Compound & Symmetry & System & Method & Remark & Result & experiment \\
\hline
hexagonal molybdenum nitride (MoN) & P6_3/mmc, hexagonal & - & HSE06 & - & DOS within ~0.2 eV of E_F 0.276 states/eV per atom & - \\
monoclinic SbSBr & C2/m, monoclinic & - & HSE06+D3(BJ) & - & calculated band gap 2.07 eV & SbSBr (Pnma): optical gap = 2.2 eV (approximate, light absorption) \\
rhombohedral Pb4CdSTe4 & R3m, rhombohedral & +1.2% [11-20]/[1-100] shear strain & r2SCAN & without LO-TO splitting & ω_max(Γ) 189 cm⁻¹ & - \\
tetragonal intermetallic BaSrPt & I4mm, tetragonal & with the lattice vectors of BaSrCu & HISS & - & calculated band gap 0.00 eV & - \\
hexagonal Hf4SnC2As & P-6m2, hexagonal & - & r2SCAN & - & electrical resistivity at 300 K 18.6 μΩ·cm & - \\
cubic rhodium palladium arsenide (RhPdAs) & F-43m, cubic & with the lattice vectors of RhNiAs & LDA (VWN) & - & DOS within ~0.2 eV of E_F 0.524 states/eV per atom; average band velocity magnitude at E_F 4.575 10⁵ m/s & - \\
TiMo2RuN2 & Imm2 & - & HISS & - & atomic volume 11.4 Å³/atom & - \\
rhombohedral Sn3Si4C3 & R3m, rhombohedral & +2% biaxial strain parallel to (0001) & r2SCAN+SOC & doubtful & DOS within ~0.2 eV of E_F 0.104 states/eV per atom; energy difference ΔE with respect to the unstrained lattice 7.594 meV/atom & - \\
MAX-phase Ti2GaN & - & - & r2SCAN & - & electrical resistivity at 300 K 22.0 μΩ·cm & - \\
orthorhombic intermetallic AgNi5 & Pmmm, orthorhombic & - & PBEsol & - & DOS within ~0.2 eV of E_F 1.581 states/eV per atom; spin polarization near the Fermi level -77.53 %; isotropic shear modulus μ (Hill approximation) 77.75 GPa; Hill-averaged Young's modulus 205.8 GPa; largest local spin magnetic moment μ_spin 0.675 μB; ν_H 0.324 & - \\
tetragonal gadolinium iridium silicide (GdIr2Si2) & I4/mmm, tetragonal & -1% biaxial strain parallel to (001) & LDA+U & - & calculated band gap 0.00 eV & - \\
orthorhombic molybdenum boride (MoB2) & Pmmn, orthorhombic & - & BEEF-vdW & - & atomic volume 9.6 Å³/atom & MoB2 (P6/mmm): volume = 8.14 Å³/atom (diffraction) \\
monoclinic BeCdSeTe & Cc, monoclinic & - & WC & doubtful: it includes the strain energy of another functional's geometry & Be2SeTe–Cd2SeTe mixing energy (I-42d endmembers as reference) 10.50 meV/atom & - \\
AgAsF4 & P4/mmm & - & r2SCAN+SOC & - & calculated band gap 1.62 eV & - \\
rhombohedral intermetallic Mg3Zr2 & R-3m, rhombohedral & +2% biaxial strain parallel to (0001) & r2SCAN & - & lattice strain Δd/d_0 of the (0001) planes -0.681 % & - \\
tetragonal intermetallic SrCuSn3 & I4mm, tetragonal & - & PBEsol & - & formation energy -0.38 eV per atom & - \\